Ca4AgTiN2 (Amm2) by r²SCAN => enthalpy of formation -0.46 eV atom⁻¹
ScPdNS (P4/mmm) by r2SCAN+SOC => N(E) within ~0.2 eV of EF 0.250 states/eV per atom
MnCr2SnO6 (R3) by r²SCAN (remark: doubtful) => hole conductivity effective mass (directional harmonic mean) 3.649 m₀
rock-salt YN, +2% axial strain in the [001] direction by PET-OMAD-S (machine-learned potential) => strain energy per atom 4.891 meV per atom, uniaxial tensile stress (negative in compression) 5.284 GPa
Cs2InH5 (P4/mmm), ε = +2% along [110], all other strain components zero by BLYP => electron band mass 0.42 m₀
Pb2SnZnS4 (Pm), at 8 GPa by LDA => electron band mass 0.36 m₀
LaNb2Si2C (P4/mmm) by vdW-DF2 => theoretical bandgap 0.00 eV
Mn5Pt (Cmmm), [001]–[100] shear strain: +3.38% by r²SCAN => N(E) within ~0.4 eV of EF 0.780 states/eV per atom, largest single-site spin moment (m_max) 3.277 μB
Mn2Co3Ni5 (P4/mmm) by PBEsol+DMFT => theoretical bandgap 0.00 eV
ZrS2 (P63mc) by rev-vdW-DF2 => bulk elastic modulus 37 GPa [expt.: ZrS2 (P-3m1): bulk modulus 32.7 GPa (powder, synchrotron XRD without pressure medium)]
VFe2Pt2 (C2/m) by PET-OMat-S (machine-learned potential) => minimum optical phonon frequency ω_min at the Γ point (imaginary modes negative) 112.2 cm⁻¹
Al2Se3 (I41md) by mBJ+SOC => electron band mass 0.44 m₀
tetragonal TlS (I4/mcm) by GGA-PBEsol => mean atomic volume 25.3 Å³/atom [expt.: volume 25.76 Å³/atom (diffraction)]
ScGeBiTe4, sheet, +0.75% biaxial strain in its plane by vdW-DF2 (remark: doubtful) => IP 6.21 eV
BeP2 (P21/c), external pressure of 5 GPa by r²SCAN => mean atomic volume 15.4 Å³/atom
SnPd3Te2Se6 (P1) by GGA-PBEsol => mean atomic volume 21.5 Å³/atom
Ni4Ru3Al (Pmmm), (001) in-plane biaxial strain of +1.5% by LAK => N(E) within ~0.2 eV of EF 1.157 states/eV per atom
hexagonal Gd2O3, (10-10) plane strained biaxially by +1.5%, remaining dimensions unchanged by MACE-MPA-0 (machine-learned potential) => strain energy per atom 5.733 meV per atom, mean in-plane stress σ∥ (positive = tensile) 4.097 GPa
MgLi2SiS4 (Aem2) by PET-OMat-S (machine-learned potential) => Voigt–Reuss–Hill shear modulus 13.72 GPa, Young's modulus E in the Hill approximation 35.83 GPa, frequency of the highest optical mode at Γ in the computed cell 595.8 cm⁻¹, energy difference ΔE with respect to the I-42m ordered configuration 149.9 meV per atom, Poisson's ratio from the Hill-averaged bulk and shear moduli 0.306, longitudinal sound velocity vl (polycrystalline) 5.054 km s⁻¹
Ti3MoRh2 (P-3m1) by GGA-PBEsol => N(E) within ~0.4 eV of EF 0.557 states/eV per atom
PrBiSe3 (Cmcm) by GGA-PBEsol => largest single-site spin moment (m_max) 1.956 μB
Sr4Al5Zn (Amm2) by HSE06 => N(E) within ~0.2 eV of EF 0.502 states/eV per atom
Zr4CrFe3 (P4/mmm) by PET-OMat-S (machine-learned potential) => bulk elastic modulus 139 GPa
Nb3Al2Mo4 (P-3m1) by SCAN => N(E) within ~0.2 eV of EF 0.574 states/eV per atom